Simulation summary

| crystal | space group | case | experiment | functional | remark | result |
|---|---|---|---|---|---|---|
| Hg₃TlO₂ | Pmma, No. 51 | - | - | PBE+D3 | doubtful: it includes the strain energy of another functional's geometry | formation energy -0.1 eV per atom |
| h-BN | P63/mmc | -2% biaxial strain in the (0001) plane | BN (hexagonal (h-BN), P63/mmc): smallest direct gap 6.45 eV (film, doped, 300 K, photocurrent excitation spectroscopy) | LDA | - | computed smallest direct gap 3.528 eV |
| Ga₂BiN₃ | Imm2, No. 44 | - | - | PBE+D3 | without LO-TO splitting | highest zone-center phonon 650 cm⁻¹ |
| MnNiP | P-62m | - | - | PBE+rVV10L | - | density of states within about 0.2 eV of the Fermi level 0.641 states/eV per atom; spin polarisation near the Fermi level -55.45 %; largest spin moment on one atom 2.420 μB |